[PET-OMat-S (machine-learned potential)] Ti in Fm-3m: G_H = 34.29 GPa, E_Hill = 90.74 GPa, E − E_hcp = 46.23 meV atom⁻¹; vs experiment: Ti (P63/mmc): Young's modulus 103 GPa (298 K, wire); Ti (phase not stated): shear modulus 44 GPa (298 K, from measured Young's modulus and Poisson's ratio, impulse excitation)
[PET-OMAD-S (machine-learned potential)] ZrPtSi2 in Pmc2_1, uniaxial ε_[010] = +2%, ε_⊥ = 0: energy relative to the unstrained structure = 5.615 meV atom⁻¹, longitudinal stress in uniaxial tension (+) or compression (−) = 5.429 GPa
[SCAN] SrCaFeTaO6 in F-43m (remark: doubtful: it includes the strain energy of another functional's geometry): ΔE_f = -2.9 eV atom⁻¹
[DFT-r2SCAN] PdPtBiI in P3m1 (remark: doubtful): mean Fermi speed = 5.152 10⁵ m/s
[DFT-PBEsol] Pb2ZrSnO6 in P4mm: conduction-band effective mass = 0.37 mₑ
[WC] MnP-type NiSi, under +6.75% shear between [010] and [100]: calculated VBM–CBM gap = 0.0 eV; vs experiment: unstrained NiSi (Pnma): band gap 0 eV (a metal, no gap)
[DFT-PBEsol] WMoRu6 in P-6m2, (0001) in-plane biaxial strain of +2%: atomic volume = 14 Å^3/atom
[DFT-PBE] PbTaO3 in Pm-3m, 20 GPa (remark: without LO-TO splitting): highest optical phonon frequency at Γ = 660 1/cm
[HSE06@PBE] TaNbO5 in Pm, under biaxial strain of +2% in the (010) plane, other dimensions fixed: calculated VBM–CBM gap = 3.8 eV
[PET-OMAD-S (machine-learned potential)] Pb3Sn3STe5 in Pmmm, uniaxial [001] strain of +0.75%: atomic volume = 31 Å^3/atom
[PET-MAD-S 1.6 (machine-learned potential)] ScInBN3 in P3m1: atomic volume = 10 Å^3/atom
[DFT-PBE] Ti6ZnSn in P-6m2, -0.5% biaxial strain in the (11-20) plane: atomic volume = 17 Å^3/atom
[DFT-PBE] Nb5Ga13 in Cmmm, uniaxial [001] strain of -3%: near-Fermi-level density of states (DOS, window half-width ≈ 0.4 eV) = 0.269 states/eV per atom, energy relative to the unstrained structure = 7.050 meV atom⁻¹, longitudinal stress in uniaxial tension (+) or compression (−) = -4.712 GPa
[DFT (LDA)] TiV2NbO8 in Pm, -3% uniaxial strain along [001]: net spin moment = 0.2 μ_B/atom
[DFT-PBE] SnGe3S2Se2, sheet: ΔE_f = -0.3 eV atom⁻¹
[PBE0@PBE] Al3As2Sb in P3m1, uniaxial [1-100] strain of +0.75%: calculated lowest direct bandgap = 1.642 eV